DFT results

Formula	Symmetry	Case	Method	Remark	Result	lab value
KLiNb2O6	C2	(001) plane strained biaxially by +2.4%	PBEsol	-	energy relative to the unstrained cell 9.774 meV/atom; mean in-plane stress, positive in tension 4.997 GPa	-
HfVNb2N4	P2/m	-	SevenNet-0 (machine-learned potential)	-	volume 10.7 Å³/atom	-
YAuO3	R32	-	PBEsol	-	formation energy -1.55 eV/atom	-
IrCuAl6	P-6m2	-	PBE	-	lattice constant a 4.340 Å; lattice constant c 7.665 Å; density 5.545 g/cm³; mean distance to the nearest neighbour 2.507 Å; shortest distance from Ir to its first shell of neighbours 2.506 Å; longest distance from Ir to its first shell of neighbours 2.839 Å	-
PbAlS2F	P4/mmm	-	LDA	-	shear modulus (Hill average) 64.35 GPa; Young's modulus (Hill average) 158.5 GPa; elastic constant C11 178.9 GPa; elastic constant C12 66.61 GPa; elastic constant C13 46.55 GPa; elastic constant C33 207.5 GPa	-
HfNbCN	P4/mmm	-	MS2	-	density of states within about 0.2 eV of the Fermi level 0.347 states/eV per atom; mean Fermi velocity 8.202 10⁵ m/s	-
Cd4S3Se	Amm2	[010] axis strained uniaxially by +1.5%	r2SCAN	-	theoretical smallest direct gap 1.205 eV	-
Mg2Co3Cu3C2	P-4m2	at 5 GPa	WC	-	density of states within about 0.2 eV of the Fermi level 0.589 states/eV per atom	-
PbSiP2	R3m	-	rVV10	-	volume 26.7 Å³/atom	-
VPtSSe3	P3m1	-4.5% biaxial strain in the (0001) plane, other dimensions held	PBE+D3(BJ)	-	theoretical band gap 0.00 eV	-
SnGe7Si2	R3m	(0001) plane strained biaxially by -2%	PET-MAD-S 1.6 (machine-learned potential)	-	volume 22.8 Å³/atom	-
CsRbGa6	Cm	under +5.4% shear between [010] and [100]	SevenNet-l3i5 (machine-learned potential)	-	energy relative to the unstrained cell 1.940 meV/atom; shear stress 0.441 GPa	-
NaSnN	P6_3mc	-	r2SCAN	-	volume 17.4 Å³/atom	volume 17.44 Å³/atom (220 K, diffraction)
Ge2Ga2O5	P-3m1	-	MACE-MPA-0 (machine-learned potential)	doubtful: it includes the strain energy of another functional's geometry	formation energy -1.32 eV/atom	-
L12 Pd3Fe	Pm-3m	-	PBEsol	-	volume 14.1 Å³/atom	-
Mo3Ru3Al5	Cm	-1.2% biaxial strain in the (001) plane	PBEsol	-	lattice constant a 8.693 Å; lattice constant b 3.818 Å; lattice constant c 9.873 Å; density 7.644 g/cm³; mean distance to the nearest neighbour 2.589 Å; shortest distance from Ru to its first shell of neighbours 2.486 Å	-
Nb2W3	Fmmm	+3% biaxial strain in the (001) plane	PET-MAD-S 1.6 (machine-learned potential)	-	volume 17.3 Å³/atom	-
ZnCdO2	P4/mmm	-	MACE-MPA-0 (machine-learned potential)	-	lowest optical phonon at the zone centre (negative if imaginary) -99.32 cm⁻¹	-
fcc Ir	-	-	PBE	-	density 22.07 g/cm³; mean distance to the nearest neighbour 2.735 Å; lattice constant a 3.867 Å; mean distance from the Ir site to its 12 nearest neighbours 2.735 Å	density 22.5 g/cm³ (fcc, 293 K), a = 3.83 Å
In3AlN4	Cm	-	LDA	-	formation energy -0.54 eV/atom	-
Pt2ReGa	Fm-3m	in the unit cell of Pt2MnGa	SevenNet-0 (machine-learned potential)	-	elastic constant C11 181.0 GPa; elastic constant C12 279.1 GPa; elastic constant C44 -133.8 GPa	-
Li2Pt	P6/mmm	-	WC	-	mean Fermi velocity 8.109 10⁵ m/s; shear modulus (Hill average) 33.82 GPa; Young's modulus (Hill average) 88.23 GPa; elastic constant C11 108.4 GPa; elastic constant C12 37.74 GPa; elastic constant C13 42.51 GPa	-
YSc2InN4	R3m	-	r2SCAN	-	static dielectric constant 45.7	-
MoSSe	P6_3mc	+1.6% uniaxial deformation along [1-100], cell otherwise fixed	TASK	-	hole mass (harmonic mean over directions) 0.698 m_e	-